Simulation summary

wurtzite-kesterite Cu2ZnSiS4, +1% uniaxial strain along [100]
functional: PET-OMat-S (machine-learned potential)
volume per atom: 18.5 Å³ per atom
observed: unstrained Cu2ZnSiS4 (Pmn21): volume = 18.26 Å³/atom (296 K, diffraction)

K2AcLaS4 (space group P2/m)
functional: DFT-r2SCAN
remark: without LO-TO splitting
highest optical phonon frequency at Γ: 254 cm-1

Ag3TaSe2Te2 (space group Cmm2, No. 35)
functional: DFT-PBEsol
formation energy: -0.28 eV per atom

BaZrSiO5 (space group C2/c)
functional: OFR2
conduction-band effective mass: 1.10 m0

Ca2Cd3Se4Te (space group Cm, No. 8), +1.5% uniaxial strain along [100]
functional: r2SCAN+D3(BJ)
calculated band-gap energy: 1.01 eV

C54 TiGe2 (space group Fddd), +0.5% biaxial strain in the (001) plane
functional: HSE03
calculated band-gap energy: 0.00 eV
observed: unstrained TiGe2 (Fddd): band gap = 0 eV (metallic, no gap)

Sc2S3 (space group C2/m, No. 12), -1.5% uniaxial strain along [010]
functional: r2SCAN+D3(BJ)-ATM
average high-frequency dielectric constant: 7.197
n_∞ (orientational average): 2.683

AgCuBr6 (space group R-3)
functional: HISS
remark: doubtful: a missing or small moment may come from starting with too little spin, or none
calculated band-gap energy: 0.00 eV

LiCa2PSe (space group P4/mmm, No. 123), -4.5% biaxial strain in the (001) plane
functional: DFT-PBEsol
volume per atom: 23.3 Å³ per atom

RuAl5 (space group P-62m)
functional: HISS
remark: without LO-TO splitting
highest optical phonon frequency at Γ: 423 cm-1

BI3 (space group P63/m, No. 176), at 6 GPa
functional: vdW-DF-C09
remark: without LO-TO splitting
highest optical phonon frequency at Γ: 704 cm-1

Au2HgGeTe4 (space group I-42m), +0.5% uniaxial strain along [100]
functional: AM05
calculated band-gap energy: 0.00 eV

Be2Pb3S3Se2 (space group R-3m, No. 166)
functional: DFT-PBEsol
remark: without LO-TO splitting
highest optical phonon frequency at Γ: 349 cm-1

B11 TiCu, +3% biaxial strain in the (110) plane, other dimensions held
functional: DFT-PBEsol
lowest Γ-point phonon frequency excluding acoustic modes (imaginary reported as negative): 155.2 cm-1

SrSn2Se3 (space group P-3m1, No. 164)
functional: DFT-PBEsol
average κ_L at 300 K: 1.478 W/m·K
phonon thermal conductivity perpendicular to the c-axis at 300 K: 1.484 W/m·K
phonon thermal conductivity along the c-axis at 300 K: 1.467 W/m·K
directionally averaged lattice thermal conductivity at 300 K without isotope scattering: 1.486 W/m·K
lowest Γ-point phonon frequency excluding acoustic modes (imaginary reported as negative): 45.08 cm-1

RbLiGeF6 (space group P312, No. 149)
functional: DFT-PBEsol
volume per atom: 15.6 Å³ per atom

BaMn2NAs (space group I4mm, No. 107)
functional: DFT-PBEsol
incompressibility: 99 GPa

WMoSe4 (space group Cm, No. 8)
functional: HISS
calculated E_g^dir: 1.891 eV
observed: WMoSe4 (alloy, P63/mmc): smallest direct gap = 1.6 eV (80 K, reflectance)

2H-WS2 (space group P63/mmc)
functional: GFN1-xTB (tight binding)
remark: doubtful: it relaxed to a cell whose proportions differ from the given one's by over 8%; without LO-TO splitting
highest optical phonon frequency at Γ: 450 cm-1
observed: highest zone-centre phonon = 438 cm⁻¹ (at 300 K, by infrared reflectance, on a pressed pellet)

MnCo7 (space group P4/mmm, No. 123)
functional: MACE-MPA-0 (machine-learned potential)
volume per atom: 11.1 Å³ per atom

ZrMo3CN3 (space group P3m1, No. 156), on the lattice of TiMo3CN3
functional: rev-vdW-DF2
density of states N(E) averaged over approximately E_F ± 0.2 eV: 0.371 states/eV per atom

LaRu2Ga2B (space group P4/mmm, No. 123)
functional: SevenNet-l3i5 (machine-learned potential)
formation energy: -0.59 eV per atom

Ba2RuAlO6 (space group Fm-3m, No. 225)
functional: SevenNet-l3i5 (machine-learned potential)
remark: not the ground state; doubtful: the differences between the cells may be largely numerical noise or rounding; without LO-TO splitting
highest optical phonon frequency at Γ: 681 cm-1

ZrTeS4 (space group C2/m, No. 12)
functional: rVV10
calculated E_g^dir: 0.848 eV